Computed values

Cr2O3 in #167, +2.4% shear strain between [11-20] and [1-100] | DFT-LDA | computed smallest direct gap 0.770 eV; vs measured: Cr2O3 (corundum, R-3c): smallest direct gap 3.2 eV (film, 300 K, UV-Vis-IR absorption)
hexagonal YAlO3 in #194 | HSE06@PBE | computed smallest direct gap 5.746 eV
ZnS in P63/mmc | DFT (PBE) | computed smallest direct gap 1.552 eV; vs measured: ZnS (sphalerite, F-43m): band gap 3.6 eV (at Γ)
GeSi2N4 in #6 | HSE06@PBE | computed smallest direct gap 5.084 eV
InGa3SeS3 in #156, +1.6% biaxial strain in the (0001) plane | HSE06@PBE | computed smallest direct gap 1.536 eV
rock-salt PbSe | GW (G0W0 from PBE) | computed smallest direct gap 0.726 eV; vs measured: smallest direct gap 0.29 eV (rocksalt, 300 K, direct)
SrCaHfTiO6 in #216 | WC | computed smallest direct gap 2.421 eV
ordered Mg0.75Zn0.25Se in #156, on the lattice of Cd3ZnSe4 | revTPSS | computed smallest direct gap 1.997 eV
Nb2SnO6 in #164 | GW (G0W0 from PBE) | computed smallest direct gap 2.164 eV
Ta2O5 in #65 | DFT (PBEsol) | computed smallest direct gap 2.731 eV; vs measured: Ta2O5 (Amm2): band gap 4.0 eV (powder, diffuse reflectance)
scrutinyite-type SnO2 | TASK | computed smallest direct gap 2.494 eV; vs measured: SnO2 (Pbcn): band gap 3.74 eV (film, optical transmission)
Al4PAs2Sb in Pm, -2.25% biaxial strain in the (010) plane | revPBE | computed smallest direct gap 0.882 eV
ordered Sn0.5Ge2.5N4 in #166 | HSE06@PBE | computed smallest direct gap 2.549 eV
Li6NCl3 in #87, on the lattice of Li6NBr3 | DFT (PBE) | computed smallest direct gap 2.298 eV
SnCdSSe, sheet | SCAN | computed smallest direct gap 0.849 eV
NaLiClI in #160, at 2 GPa | B3LYP | computed smallest direct gap 4.805 eV